Calculated properties

Sn₂RhZnSr (space group P4/nmm) by WC (remark: doubtful) → D(E) averaged from about 0.2 eV below to about 0.2 eV above E$_F$ 0.486 states/eV per atom
triclinic Ag$_7$Au (space group P$\bar{1}$, no. 2) by r2SCAN → a-axis lattice constant 2.917 Å, unit-cell parameter b 5.029 Å, cell parameter along the c axis 10.02 Å, density ρ 11.42 g/cm³, mean nearest-neighbor separation 2.892 Å, average distance from Au to its 12 nearest neighbors 2.905 Å
trigonal BaSbAs(11$\bar{2}$0) surface (space group P3m1, no. 156), thickness t = 7.2 Å by rev-vdW-DF2 (remark: doubtful: it includes the strain energy of another functional's geometry) → surface energy γ 0.47 J m-2
Hf$_2$IrSi$_2$, (100) thin film, thickness: approx. 8 Å, indexing: ordered cell, substitution: Ru for outermost Ir by vdW-DF2 → D(E) averaged from about 0.2 eV below to about 0.2 eV above E$_F$ 0.627 states/eV per atom
Y$_4$RuCu$_3$, (110) thin film, thickness ≈ 7 Å, Zn substituted for the outermost Cu by PBEsol → calculated band gap 0.00 eV
rhombohedral AgCu (space group R$\bar{3}$m, no. 166) by r2SCAN → a-axis lattice constant 2.772 Å, cell parameter along the c axis 65.56 Å
trigonal Hf$_6$In$_2$N (space group P$\bar{3}$m1, no. 164) by PBEsol → D(E) averaged from about 0.2 eV below to about 0.2 eV above E$_F$ 0.992 states/eV per atom
cubic AgAuSn(1 1 0) surface (space group F$\bar{4}$3m, no. 216), thickness t = 9.0 Å by PBEsol → work function 4.52 eV
tetragonal Pb$_2$CdSSe$_2$(1 1 0) surface (space group I4mm, no. 107), thickness t = 11.9 Å by LDA → VBM depth below vacuum 4.74 eV
monoclinic Ga$_4$AlAs$_3$Sb$_2$ (space group Cm, no. 8), neutral As vacancy (VAs) (next to 1 Al and 3 Ga), 30-atom supercell by r2SCAN → avg. 1NN radial relaxation around the defect (+ outward, − inward) -0.200 Å, max. displacement of host atoms 0.605 Å
FeIr3 (space group P4/mmm), Bi substituting for Ir (site 2 of 2), 1 in 24 by LDA → D(E) averaged from about 0.4 eV below to about 0.4 eV above E$_F$ 1.161 states/eV per atom, near-E$_F$ spin polarization 0.99 %, maximum local spin moment 1.916 μB
orthorhombic Mg$_2$CdZnO$_4$ (space group Cmmm, no. 65) by r2SCAN (remark: doubtful) → m$_h$* (harmonic average over directions) 0.706 m₀
tetragonal Li$_2$CdSiS$_4$ (space group I$\bar{4}$, no. 82) by HSE06 → calculated direct gap E$_g$,dir 4.487 eV; vs experiment: Li2CdSiS4 (Pmn21): band gap 3.76 eV
triclinic Sn$_3$Ge$_8$Si$_3$ (space group P1, no. 1), Pb-for-Si substitution (PbSi) (next to 4 Ge), 1 out of 6 by r2SCAN → D(E) averaged from about 0.4 eV below to about 0.4 eV above E$_F$ 0.060 states/eV per atom
tetragonal aluminium selenide (Al$_2$Se$_3$) (space group I4$_1$md, no. 109) by r2SCAN → a-axis lattice constant 7.094 Å, cell parameter along the c axis 11.07 Å
orthorhombic Sc$_3$Mn$_2$IrGe$_3$ (space group Amm2, no. 38) by PBEsol → cell volume per atom 15.9 Å3/atom
orthorhombic WPt$_2$(0 0 1) surface (space group Cmcm, no. 63), thickness t = 6.8 Å by MVS → calculated band gap 0.00 eV
CdMn2Br6 (space group P-31m), sheet, 2 layers by LDA → total magnetic moment per atom 1.11 Bohr magnetons per atom
cubic MoAl (space group Fd$\bar{3}$m, no. 227), Ge-for-Al substitution (GeAl), 1 out of 16 by PBEsol → substitutional energy 0.87 eV
orthorhombic PdAg$_3$(1 0 0) surface (space group Pmmn, no. 59), thickness t = 9.3 Å by BLYP → surface energy γ 0.63 J m-2
monoclinic Au$_4$Ag$_2$CdSn$_2$ (space group Cm, no. 8) by BEEF-vdW → ΔH$_f$ -0.06 eV atom⁻¹
tetragonal hafnium germanate (HfGeO$_4$) (space group P4/nbm, no. 125), neutral O vacancy (VO), 48-atom host supercell, chemical potentials taken from the elemental phases by PBEsol → E$_f$ 4.16 eV
hexagonal Pd$_5$AgSn$_3$(11$\bar{2}$0) surface (space group P6$_3$/mcm, no. 193), thickness t = 7.9 Å by r2SCAN+rVV10 → D(E) averaged from about 0.2 eV below to about 0.2 eV above E$_F$ 0.443 states/eV per atom
cubic Ti$_4$Rh$_4$AsP$_3$ (space group P$\bar{4}$3m, no. 215) by HSE06 → θ$_D$ from the mean sound velocity 425.1 K
cubic Co$_3$PdN (space group Pm$\bar{3}$m, no. 221) by PBEsol+DMFT → largest persistent d-electron local moment in the paramagnet 1.092 μB, highest instantaneous on-site magnetic moment of the d electrons 1.702 μB
FeNi6 (space group Immm) by EAM (force field) → cell volume per atom 11.0 Å3/atom
Z phase (TaCrN), (1 0 1) surface plane, thickness t = 11.1 Å by PBEsol+DMFT → calculated band gap 0.00 eV
triclinic La$_8$AuZn$_2$ (space group P$\bar{1}$, no. 2), neutral Zn vacancy (VZn), 33-atom host supercell, chemical potentials taken from the elemental phases by r2SCAN → E$_f$ 1.22 eV
rhombohedral BaHfP$_2$ (space group R$\bar{3}$m, no. 166) by PBEsol → cell volume per atom 23.7 Å3/atom
Ba$_4$PtP, (001) thin film, approximately 10 Å thick, indexed in the unit cell of the ordered structure by optB88-vdW → work function 2.48 eV
monoclinic Ba$_2$CN$_2$Br$_2$ (space group C2/m, no. 12), Te-for-Br substitution (TeBr), 1 out of 8 by r2SCAN → calculated largest energy gap near the Fermi level 3.162 eV, calculated energy gap between occupied and unoccupied states 0.686 eV
tetragonal YUBi$_2$ (space group P4/mmm, no. 123) by PBEsol → total magnetic moment per atom 0.69 Bohr magnetons per atom